DFT results

BeMgO4Zn2 (No. 121) by MACE-MPA-0 (machine-learned potential) -> shear modulus (Hill average) 55.14 GPa, Young's modulus (Hill average) 145.0 GPa, elastic constant C11 177.7 GPa, elastic constant C12 107.0 GPa, elastic constant C13 111.7 GPa, elastic constant C33 158.1 GPa
Sc3Au2Zn (P4/mmm) by SevenNet-l3i5 (machine-learned potential) -> shear modulus (Hill average) 24.52 GPa, Young's modulus (Hill average) 67.63 GPa, elastic constant C11 117.0 GPa, elastic constant C12 86.16 GPa, elastic constant C13 82.00 GPa, elastic constant C33 108.3 GPa
rock-salt RbCl (Fm-3m) by r²SCAN -> shear modulus (Hill average) 8.37 GPa, Young's modulus (Hill average) 21.55 GPa, elastic constant C11 40.69 GPa, elastic constant C12 5.04 GPa, elastic constant C44 4.77 GPa; vs experiment: shear modulus = 7.5 GPa (cubic, polycrystal, 293 K), Young's modulus = 19 GPa (polycrystal, 298 K), C11 = 36.589 GPa (NaCl type, single crystal, 298 K), C12 = 6.2 GPa (cubic, 298 K), C44 = 4.68 GPa
LaVS4 (I41/a) by PET-OMAD-S (machine-learned potential) -> shear modulus (Hill average) 14.97 GPa, Young's modulus (Hill average) 41.05 GPa, elastic constant C11 75.44 GPa, elastic constant C12 43.73 GPa, elastic constant C13 44.19 GPa, elastic constant C33 64.17 GPa